## TiCo6Al6 (space group Immm, no. 71)
DFT (PBEsol) results
lattice constant a: 4.863 Å
lattice constant b: 7.987 Å
lattice constant c: 8.342 Å
density: 5.775 g/cm³
mean distance to the nearest neighbour: 2.450 Å
shortest distance from Ti to its first shell of neighbours: 2.637 Å

## 1T-WS2
r2SCAN+rVV10 results
volume: 18.1 Å³ per atom
observed: WS2 (R3m): volume = 17.74 Å³/atom (diffraction)